Simulation summary

## B2 CoAl [Pm3̄m, cubic]
PBEsol results
average volume per atom: 11.3 Å³ per atom

## Ga₃AlN₄ [Pm, monoclinic], (001)-plane biaxial strain: -2.25%
GFN1-xTB (tight binding) results
average volume per atom: 12.4 Å³ per atom

## Ga2CO [P3m1]
SevenNet-l3i5 (machine-learned potential) results
average volume per atom: 12.8 Å³ per atom

## ZrSnS4 [P2/m]
r²SCAN+rVV10 results
average volume per atom: 23.2 Å³ per atom

## Hg₂SeTe [R3m, rhombohedral]
PBE results
average volume per atom: 33.7 Å³ per atom

## Sr₂CaTi₃O₉ [Cmmm, orthorhombic]
PBE results
average volume per atom: 12.1 Å³ per atom

## Na2SrSnO4 [P-6m2], +1.6% uniaxial strain along [0001]
PET-MAD-S 1.6+D3(BJ) (machine-learned potential) results
average volume per atom: 15.8 Å³ per atom

## rutile NiF2 [P42/mnm]
PBE results
average volume per atom: 11.5 Å³ per atom
expt.: volume 11.12 Å³/atom (diffraction)

## NiCO3 [R-3c], +1% biaxial strain in the (0001) plane
r2SCAN results
average volume per atom: 9.0 Å³ per atom
expt.: unstrained NiCO3 (R-3c): volume 8.98 Å³/atom (diffraction)

## SnSi3 [P-4m2]
PBEsol results
average volume per atom: 23.2 Å³ per atom

## FeCo6Pt7 [P4/mmm], -1.5% biaxial strain in the (001) plane
PBE results
average volume per atom: 13.4 Å³ per atom

## Ta₂TiC₃ [P3̄m1, trigonal]
PBE results
average volume per atom: 10.9 Å³ per atom

## ZrTiS4 [P-4m2], at 4 GPa
RPBE results
average volume per atom: 19.2 Å³ per atom

## NbWTi₂O₈ [Imm2, orthorhombic], uniaxial strain ε = +2% along [010]
PET-MAD-S 1.6 (machine-learned potential) results
average volume per atom: 11.1 Å³ per atom

## Ti₂MoAl [Fm3̄m, cubic]
PBE results
average volume per atom: 16.0 Å³ per atom

## AgNiSeTe [R3m, rhombohedral], pressurized to 12 GPa
PW91 results
average volume per atom: 18.0 Å³ per atom

## GaAlP₂ [P3m1, trigonal]
PBEsol results
average volume per atom: 20.3 Å³ per atom

## Au10CdSn [C2], -0.75% biaxial strain in the (001) plane
PBE results
average volume per atom: 18.7 Å³ per atom

## AlBN2 [R3m], +2% biaxial strain in the (0001) plane
TPSS results
average volume per atom: 8.6 Å³ per atom

## cubic PbHfO3 [Pm-3m]
r2SCAN results
average volume per atom: 14.1 Å³ per atom
expt.: PbHfO3 (Pbam): volume 13.97 Å³/atom (diffraction)

## CoFe [C2/m, monoclinic]
PET-OMat-S (machine-learned potential) results
average volume per atom: 11.4 Å³ per atom
expt.: CoFe (Pm-3m): volume 11.66 Å³/atom (diffraction)

## Y₂ScInN₄ [R3̄m, rhombohedral], (101̄0)-plane biaxial strain: +3%
PET-MAD-S 1.6+D3(BJ) (machine-learned potential) results
average volume per atom: 13.7 Å³ per atom

## Al3InP4 [P-43m], P-42m order
GFN1-xTB (tight binding) results
average volume per atom: 22.6 Å³ per atom

## B₂NP [P3m1, trigonal], pressurized to 6 GPa
GFN1-xTB (tight binding) results
average volume per atom: 9.2 Å³ per atom

## Mg₂Co₃Ga₉ [Cmcm, orthorhombic]
PBE results
average volume per atom: 15.4 Å³ per atom

## PbCdSnH₂ [P3m1, trigonal]
vdW-DF-cx results
average volume per atom: 18.9 Å³ per atom

## LiVF₄ [I4₁/a, tetragonal], ISPIN = 1
revPBE results
remark: doubtful: it relaxed to a cell whose proportions differ from the given one's by over 8%
average volume per atom: 11.6 Å³ per atom

## ZrOs₂ [P6₃/mmc, hexagonal], (0001)-plane biaxial strain: -2.4%
PBEsol results
average volume per atom: 16.1 Å³ per atom
expt.: unstrained ZrOs2 (P63/mmc): volume 16.57 Å³/atom (diffraction)

## PtPdSe3S [P21]
rev-vdW-DF2 results
average volume per atom: 21.7 Å³ per atom

## PbSe [Cmcm, orthorhombic]
GFN1-xTB (tight binding) results
remark: doubtful: it relaxed to a cell whose proportions differ from the given one's by over 8%
average volume per atom: 25.9 Å³ per atom
expt.: PbSe (Fm-3m): volume 28.67 Å³/atom (298 K, diffraction)

## Fe₅ZnO₈ [F4̄3m, cubic], uniaxial strain ε = +1.2% along [110]
PBE results
average volume per atom: 10.9 Å³ per atom

## CO₂ [Fm3̄m, cubic]
PBEsol results
average volume per atom: 7.2 Å³ per atom
expt.: CO2 (Pa-3): volume 14.82 Å³/atom (150 K, diffraction)